Calculated properties

Calculations on monoclinic HfO$_{4}$Sn in #14 (+3% uniaxial strain along [001], other dimensions held) with DFT-PBEsol (remark: without LO-TO splitting) yield a top zone-centre optical mode of 732 cm-1.
Calculations on tetragonal NaNbO$_{2}$S in #123 (at 10 GPa) with DFT-PBEsol (remark: doubtful) yield a reciprocal of the direction-averaged inverse hole effective mass of 0.209 m_0.
With rev-vdW-DF2, we obtain for orthorhombic AsPSnZn in #25 (+0.5% uniaxial strain along [010]) a strain energy of 0.206 meV per atom and an applied uniaxial stress (σ > 0 for tension) of 0.455 GPa.
Calculations on NaBiRu2O6 in Cmm2 with WC (remark: doubtful: it includes the strain energy of another functional's geometry) yield a formation enthalpy of -1.16 eV atom⁻¹.
Calculations on trigonal BInN$_{4}$Sc$_{2}$ in #156 with B3LYP yield a theoretical energy gap of 2.34 eV.
With DFT-HSE06, we obtain for cubic calcium zirconium trioxide in #221 a theoretical minimum vertical band gap of 5.326 eV.
Calculations on monoclinic indium(II) sulfide in #12 (+0.5% biaxial strain in the (001) plane) with revPBE+D3(BJ) (remark: without LO-TO splitting) yield a top zone-centre optical mode of 296 cm-1. As measured, unstrained InS (Pnnm) has a highest zone-centre phonon of 317.6 cm⁻¹ (single crystal, 300 K, Raman scattering).
Calculations on a free-standing 2D crystal of ordered SnS$_{1.5}$Se$_{0.5}$ with WC (remark: doubtful: the cells may differ in a second way, such as a distortion that only some of them made, so their differences needn't come from the stated change) yield an electron affinity of 5.52 eV.
With HSE06@PBE, we obtain for monoclinic NbO$_{5}$Ta in #10 a theoretical energy gap of 4.58 eV.
Calculations on a sheet of AgP2BiS6 with DFT-PBE (remark: doubtful) yield an electron affinity of 4.18 eV.
With DFT-PBE, we obtain for InGa2AlSb4 in Cm (at 4.5 GPa) a theoretical energy gap of 0.15 eV.
With DFT-r2SCAN, we obtain for berthierite (FeS$_{4}$Sb$_{2}$) in #62 a lattice constant a of 11.29 Å, a b-axis lattice constant of 3.643 Å, a lattice parameter c of 13.85 Å, a crystallographic density D$_{x}$ of 4.982 g/cc, a mean NN distance of 2.365 Å and a shortest Fe–X distance (X in the first shell) of 2.251 Å. When it is measured, a = 11.401, b = 3.758, c = 14.148 Å (diffraction, on the paper's own axes) and the density is 4.64 g/cm³ (berthierite).
With DFT-r2SCAN, we obtain for hexagonal ordered Hg$_{0.5}$Zn$_{0.5}$S in #186 (+1.6% uniaxial strain along [11-20]) an average transverse strain of -0.525 %.
Calculations on tetragonal Cr$_{2}$N$_{2}$NbW in #129 (P4/nmm order with 0% unlike pairs) with DFT-r2SCAN yield a DOS within ~0.4 eV of E$_{F}$ of 0.425 states/eV per atom.
With DFT-PBEsol, we obtain for hexagonal Al$_{2}$Ta in #180 (at 12 GPa) a relative change in volume ΔV/V$_{0}$ of -7.355 %.
Calculations on cubic barium metastannate in #221 (+1% uniaxial strain along [001]) with GW (G0W0 from PBE) yield a theoretical energy gap of 1.90 eV. In experiments on unstrained BaSnO3 (perovskite, Pm-3m), the band gap is 3.1 eV.
Calculations on rhombohedral CaFeLa$_{2}$O$_{6}$ in #148 with DFT-PBEsol yield a lattice constant a of 5.765 Å, a lattice parameter c of 13.22 Å, a crystallographic density D$_{x}$ of 6.151 g/cc, a mean NN distance of 2.025 Å, a shortest Fe–X distance (X in the first shell) of 1.891 Å and a maximum first-shell bond length around iron of 1.891 Å.
With HSE06@PBE, we obtain for trigonal Cd$_{3}$MgO$_{6}$Zn$_{2}$ in #156 a theoretical minimum vertical band gap of 1.395 eV.
Calculations on orthorhombic ordered Ta$_{0.5}$Nb$_{0.5}$As$_{0.5}$P$_{0.5}$ in #44 with DFT-PBE yield a DOS within ~0.2 eV of E$_{F}$ of 0.143 states/eV per atom.
With PBE+D3(BJ), we obtain for trigonal W2TiReS8 in P3m1 (uniaxially strained by -1% along [11-20]) a strain energy of 1.032 meV per atom and an applied uniaxial stress (σ > 0 for tension) of -1.661 GPa.
Calculations on orthorhombic perovskite lanthanum scandium oxide (+4.5% uniaxial strain along [100], other dimensions held) with DFT-r2SCAN yield a lowest ω$_{opt}$(Γ) (< 0 if imaginary) of 83.72 cm-1.
With DFT-PBE, we obtain for trigonal SSe$_{3}$Te$_{2}$Zn$_{6}$ in #156 (at 3 GPa) a lattice constant a of 4.058 Å, a lattice parameter c of 19.89 Å, a crystallographic density D$_{x}$ of 5.365 g/cc, a mean NN distance of 2.442 Å, a shortest Te–X distance (X in the first shell) of 2.563 Å and a maximum first-shell bond length around tellurium of 2.620 Å.
Calculations on HfTaMoC3 in C2/c (-2% uniaxial strain along [010]) with PET-MAD-S 1.6 (machine-learned potential) yield a strain energy of 4.243 meV per atom and an applied uniaxial stress (σ > 0 for tension) of -6.092 GPa.
With r2SCAN+D4, we obtain for rhombohedral ordered In$_{0.6}$Ga$_{0.4}$P$_{0.6}$As$_{0.4}$ in #160 an atomic volume of 24.3 Å3/atom.
With PET-OMat-S (machine-learned potential), we obtain for orthorhombic Ag$_{11}$CuSn$_{4}$ in #38 an isotropic shear modulus μ (Hill approximation) of 15.53 GPa and a Hill-averaged Young's modulus of 43.51 GPa.
With DFT-PBE, we obtain for tetragonal NbO$_{8}$Si$_{2}$Y in #82 (-3.6% biaxial strain in the (001) plane) a strain energy of 38.02 meV per atom and an average in-plane stress (tensile positive) of -16.80 GPa.
Calculations on Si2N2O in Cmc21 (-1% uniaxial strain along [100]) with DFT-PBE yield a maximum first-shell bond length around silicon of 1.740 Å and an average transverse strain of 0.223 %.
Calculations on rhombohedral ordered MnZr$_{0.5}$Ti$_{0.5}$O$_{3}$ in #146 with DFT-PBEsol (remark: not the ground state) yield an atomic volume of 11.3 Å3/atom.
With PET-OMat-S (machine-learned potential), we obtain for orthorhombic ordered Sn$_{0.5}$Si$_{0.5}$ in #51 an atomic volume of 27.7 Å3/atom.
Calculations on zinc-blende ZnS in F-43m with DFT-PBE yield an atomic volume of 20.2 Å3/atom. Measurements on it find a volume of 19.84 Å³/atom (diffraction).
Calculations on Ge2SiN4 in Cc (-1.5% biaxial strain in the (100) plane) with DFT-PBEsol (remark: doubtful) yield a reciprocal of the direction-averaged inverse hole effective mass of 1.259 m_0 and a strain energy of 6.387 meV per atom.
With DFT-PBEsol, we obtain for monoclinic Si$_{4}$Ti$_{3}$V in #6 (at 20 GPa) a lattice constant a of 4.774 Å, a b-axis lattice constant of 3.513 Å, a lattice parameter c of 6.074 Å, a crystallographic density D$_{x}$ of 5.003 g/cc, a mean NN distance of 2.374 Å and a shortest Ti–X distance (X in the first shell) of 2.423 Å.